Computed values

Compound & Space group & System & Method & Remark & Result & observed \\
\hline
PbZnTe$_2$ & I4/mcm, No. 140 & - & DFT-LDA & - & volume 26.5 Å³/atom & - \\
TaV$_3$O$_8$ & Amm2, No. 38 & +1% strain applied along the [010] axis & DFT-LDA & - & magnetic moment 0.33 μB/atom & - \\
RbBa4Sb3O & I4/mcm & +2% biaxial strain in the (001) plane & DFT (PBE) & - & lattice constant a 9.235 Å; lattice constant c 16.46 Å; density 4.807 g/cm³; mean distance to the nearest neighbour 2.905 Å; shortest distance from O to its first shell of neighbours 2.544 Å; longest distance from O to its first shell of neighbours 2.544 Å & unstrained RbBa4Sb3O (I4/mcm): a = 8.937 Å (X-ray diffraction) \\
cubic PbHfO3 & Pm-3m & - & DFT (PBE) & - & volume 14.5 Å³/atom & PbHfO3 (Pbam): volume 13.97 Å³/atom (diffraction) \\
AgLi$_3$H$_8$N$_4$ & I-4, No. 82 & (001)-plane biaxial strain: +1.5% & revPBE & doubtful & hole mass (harmonic mean over directions) 2.620 m_e & - \\
InGaSb2 & P3m1 & - & r²SCAN+D3(BJ) & - & volume 31.5 Å³/atom & - \\
PtPd$_3$CuAl$_3$ & P4mm, No. 99 & (100)-plane biaxial strain: -1.2% & SevenNet-0 (machine-learned potential) & - & volume 14.3 Å³/atom & - \\
ScInNb2S4Se4 & - & sheet, +4% biaxial strain in its plane & DFT (PBEsol) & doubtful & ionization potential 5.66 eV & - \\